Calculated properties

At the r²SCAN+rVV10 level, Ba2SeI2 [R-3m] shows an energy of formation of -2.13 eV/atom.
At the r²SCAN+rVV10 level, TlCu4Se3 [P4/mmm] shows an energy of formation of -0.23 eV/atom.
According to r²SCAN, F11PPb2Sr [#1] has an energy of formation of -2.99 eV/atom.
At the HSEsol level, CsSe2Tl [#119] shows an energy of formation of -0.75 eV/atom.
At the GGA-PBE level, NiO8Ta3 [#38] shows an energy of formation of -2.36 eV/atom.
At the optB86b-vdW level, ClI5O2P2 [#1] shows an energy of formation of -0.56 eV/atom.
According to r²SCAN+rVV10, I6NiPo [#146] has an energy of formation of -0.26 eV/atom.
At the r²SCAN level, Ba2BiO6Pb [#148] shows an energy of formation of -1.96 eV/atom.
At the r²SCAN level, BaNb2V2O11 [R-3m] shows an energy of formation of -2.89 eV/atom.
At the r²SCAN level, CoH6Sc [#166] shows an energy of formation of -0.25 eV/atom.
According to r²SCAN, Be28Al3C14N3 [Imm2] has an energy of formation of -0.42 eV/atom.
At the r²SCAN level, Ni3In2Pb [P6/mmm] shows an energy of formation of -0.13 eV/atom.
At the r²SCAN+rVV10 level, CaOs2Si2 [#139] shows an energy of formation of -0.57 eV/atom.
According to r²SCAN+rVV10, Zr3I5Cl [P21/m] has an energy of formation of -1.17 eV/atom.
According to r²SCAN+rVV10, NdRb2ScSe4 [#160] has an energy of formation of -1.91 eV/atom.
At the r²SCAN+rVV10 level, LaSbSe [#129] shows an energy of formation of -1.78 eV/atom.
According to r²SCANh, ilmenite-type CaO3Pb has an energy of formation of -1.94 eV/atom.
According to r²SCAN, Ba2HgO6W [#87] has an energy of formation of -2.40 eV/atom.
According to r²SCAN, BNi6Zn2 [#164] has an energy of formation of -0.16 eV/atom.
At the r²SCAN level, LiNiO2 [#74] shows an energy of formation of -1.54 eV/atom. When LiNiO2 (R-3m) is measured, the formation enthalpy is -593.2 kJ/mol (powder, 298 K, high-temperature oxide melt drop solution calorimetry).
According to r²SCAN, As7CsK2 [#9] has an energy of formation of -0.47 eV/atom.
According to GGA-PBE, Na3Cr2O4F [R3m] has an energy of formation of -2.04 eV/atom.
According to PBE+U, VP2O7 [P21/c] has an energy of formation of -2.45 eV/atom.
According to r²SCAN, LiMnNiSi [#164] has an energy of formation of -0.32 eV/atom.
According to r²SCAN+U+rVV10, F3Mn [#148] has an energy of formation of -2.75 eV/atom. Experimentally, F3Mn (C2/c) has a formation enthalpy of -1071 kJ/mol, or -2.775 eV/atom (298.15 K).
At the r²SCAN+rVV10 level, CsMo2NbS3 [#11] shows an energy of formation of -0.98 eV/atom.
At the r²SCAN+U level, MnAlSiO5 [Pnnm] shows an energy of formation of -2.88 eV/atom.
According to r²SCAN+U, KO6SiV2 [#9] has an energy of formation of -2.65 eV/atom.
According to r²SCAN+rVV10, Eu2ISb [#166] has an energy of formation of -1.52 eV/atom.
At the r²SCAN level, AgLaRhSn2 [#129] shows an energy of formation of -0.68 eV/atom.
According to HSEsol, BiCsK2 [#225] has an energy of formation of -0.45 eV/atom.
According to r²SCAN, AlBe2Pt5Sc2 [#127] has an energy of formation of -1.12 eV/atom.